DFT results

compound; space group; method; formation energy [eV per atom]; measured
orthorhombic manganese cobalt germanide Mn3Co4Ge6; Cmm2, orthorhombic; r2SCAN; -0.08; -
orthorhombic Bi2AlGa2InSb2; Fmm2, orthorhombic; r2SCAN; -0.12; -
LiZr2Ir2CuSn2; R3m; r2SCAN+rVV10; -0.69; -
monoclinic manganese iron boride MnFeB6; Cm, monoclinic; r2SCAN; -0.16; -
trigonal Cd2Mg4SeS5; P3m1, trigonal; r2SCAN; -1.35; -
ThSe; Fm-3m; PBEsol; -1.60; -
orthorhombic Ti2Zn3Al3 intermetallic; Pmmm, orthorhombic; r2SCAN; -0.40; -
orthorhombic barium iridium oxide Ba4Ir3O10; Cmce, orthorhombic; r2SCAN; -1.97; -
monoclinic CuBaBSe3; P21, monoclinic; HSE06; -0.93; -
Ga2OF4; P21/c; r2SCAN; -2.67; -
cadmium tin diphosphide chalcopyrite; -; r2SCAN; -0.18; formation enthalpy -89.8 kJ/mol
orthorhombic scandium cobalt boride ScCo2B2; Fddd, orthorhombic; r2SCAN; -0.43; -
rhombohedral Ti3AlZn3LaO12; R-3, rhombohedral; HSE06; -2.71; -
HfTi2O6; I41/amd; r2SCAN+rVV10; -3.51; -
rhombohedral barium lead bismuth oxide Ba4PbBi3O12; R-3, rhombohedral; r2SCAN; -1.97; -
tetragonal Be4P2S; I-4m2, tetragonal; r2SCAN+rVV10; -0.58; -
rhombohedral calcium tantalum nitride CaTaN2; R-3m, rhombohedral; PBEsol; -1.39; formation enthalpy -643.7 kJ/mol (powder, high-temperature oxide melt drop solution calorimetry)
hexagonal barium palladium germanide BaPd3Ge2; P6/mmm, hexagonal; PBEsol; -0.64; -
Ti2Be2C3; R-3m; r2SCAN; -0.67; -
orthorhombic lithium gallium antimonide LiGaSb4; F222, orthorhombic; r2SCAN+rVV10; -0.16; -
trigonal LuYCo4 intermetallic; P-3m1, trigonal; r2SCAN; -0.14; -
orthorhombic nickel iron sulfide Ni2FeS3; Pnma, orthorhombic; r2SCAN; -0.47; -
Y2Mn2O7; Fd-3m; r2SCAN+U; -2.91; -
Zr3Mo3SiC5; R3m; r2SCAN; -0.58; -